DFT results

Compound, Space group, Case, Method, Remark, Result, measured
simple cubic Sb, -, at 3 GPa, PET-OMat-S (machine-learned potential), -, average volume per atom 28.5 Å³ per atom, Sb (Pm-3m) at ambient pressure: volume 31.55 Å³/atom (diffraction)
SnSSe, -, "2D sheet, -1.6% in-plane biaxial strain", PET-MAD-S 1.6 (machine-learned potential), -, strain energy per atom 6.193 meV atom⁻¹; average in-plane stress (tensile positive) -1.573 N/m, -
MoCoSi4, R-3m, -, PET-OMat-S (machine-learned potential), -, lowest q = 0 optical phonon frequency ν_opt (minus sign if imaginary) 144.9 cm⁻¹, -
2H delafossite CuInO2, -, -, DFT (LDA), -, average volume per atom 13.1 Å³ per atom, CuInO2 (R-3m): volume 13.60 Å³/atom (diffraction)
PdCoO2 delafossite, -, "uniaxial strain ∥ [11-20]: -1.5%, transverse dimensions constant", DFT-PBEsol, -, calculated energy gap 0.00 eV, "unstrained PdCoO2 (delafossite, R-3m): band gap 0 eV (metallic, no gap)"
ordered Na0.8Li0.2H, I4/mmm, -, DFT-PBEsol, -, ΔEf -0.30 eV per atom, -
ordered Mn3In0.5Ga0.5C, P4/mmm, -, revPBE, doubtful: it includes the strain energy of another functional's geometry, ΔEf -0.06 eV per atom, -
ordered BaCd0.5Hg0.5S2, Pmn2_1, -, DFT-PBEsol, -, average volume per atom 26.6 Å³ per atom, -
RbMg4LaAs4, P2/m, -, DFT-PBEsol, -, average La-site bond length (6 nearest neighbors) 3.136 Å, -
cubic perovskite SrHfO3, -, -, DFT-r2SCAN, -, average electron effective mass 0.48 m_e, -
CaCu5-type YNi5, -, -, r2SCAN+rVV10, doubtful: it includes the strain energy of another functional's geometry, ΔEf -0.30 eV per atom, "formation enthalpy -204 kJ/mol, or -0.353 eV/atom (298 K, aluminium solution calorimetry)"
In2AlAs2P, P3m1, at 3 GPa, DFT-HSE06, -, calculated energy gap 1.51 eV, -